DFT results

Calculations on C2 P1 Se1 Ti4 (P-6m2) with PBEsol+DMFT yield a largest persistent d-electron local moment in the paramagnet of 0.070 μB, a highest instantaneous on-site magnetic moment of the d electrons of 1.551 μB and a quasiparticle mass enhancement 1/Z of 1.113.

With r2SCAN meta-GGA, we obtain for Nb5As (Cmmm) a N(E) within ~0.2 eV of E_F of 0.723 states/eV per atom.

With DFT-LDA, we obtain for Co4Ga (I4/m) (-3.6% biaxial strain in the (001) plane, other dimensions held) a N(E) within ~0.2 eV of E_F of 1.469 states/eV per atom, a spin polarisation near the Fermi level of -34.79 %, a highest spin magnetic moment among all atomic sites of 1.035 μB, a MAE (positive for easy axis) of 0.038 meV per atom, a MAE per unit volume (positive for easy-axis anisotropy) of 0.633 MJ/m³ and a M_orb for the most magnetic atomic species of 0.044 μB.

Calculations on TiAl3-type VPt3 (spins alternating (101) planes) with DFT (PBEsol) yield a V/N of 14.4 Å^3/atom. As measured, VPt3 (I4/mmm) has a volume of 14.58 Å³/atom (diffraction).